| crystal | space group | system | functional | result | expt. |
|---|---|---|---|---|---|
| TaCo2Ni | I-4m2 | - | DFT (PBEsol) | lattice constant a 3.592 Å; lattice constant c 7.327 Å; density 12.56 g/cm³; mean distance to the nearest neighbour 2.540 Å; shortest distance between two atoms 2.540 Å | - |
| Co2CuSn4 | R-3m | - | r2SCAN meta-GGA | lattice constant a 4.110 Å; lattice constant c 26.37 Å; density 8.472 g/cm³; mean distance to the nearest neighbour 2.569 Å; shortest distance between two atoms 2.523 Å | - |
| MgPb7Se8 | P-1 | Sn incorporated on the Pb sublattice (SnPb) (site 3 of 4), substituted fraction x = 1/14 | r2SCAN meta-GGA | lattice constant a 4.297 Å; lattice constant b 7.484 Å; lattice constant c 14.27 Å; mean distance from the doped site to its 6 nearest neighbours 3.010 Å; change in volume per atom -0.521 % | - |
| D019 Ir3Mo | - | - | r2SCAN meta-GGA | lattice constant a 5.503 Å; lattice constant c 4.386 Å | a = 5.487, c = 4.385 Å (polycrystal, X-ray powder diffraction) |
| CoFe3 | C2/m | Cu incorporated on the Fe sublattice (CuFe) (site 2 of 3), substituted fraction x = 1/24 | DFT (PBEsol) | lattice constant a 5.618 Å; lattice constant b 11.19 Å; lattice constant c 2.800 Å; mean distance from the doped site to its 8 nearest neighbours 2.454 Å; change in volume per atom 0.017 % | - |
| BiIn2Sb | P-4m2 | Mg incorporated on the In sublattice (MgIn), substituted fraction x = 1/16 | r2SCAN meta-GGA | lattice constant a 4.693 Å; lattice constant c 6.657 Å; mean distance from the doped site to its 4 nearest neighbours 2.833 Å; change in volume per atom -0.553 % | - |
| cuprite Cu2O | - | Cr incorporated on the Cu sublattice (CrCu), substituted fraction x = 1/16 | r2SCAN meta-GGA | lattice constant a 4.277 Å; mean distance from the doped site to its 2 nearest neighbours 1.968 Å; change in volume per atom 1.381 % | - |
| Ge3MoSiW | Amm2 | - | r2SCAN meta-GGA | lattice constant a 4.657 Å; lattice constant b 4.663 Å; lattice constant c 8.092 Å; density 9.935 g/cm³; mean distance to the nearest neighbour 2.638 Å; mean distance from W to its 10 nearest neighbours 2.685 Å | - |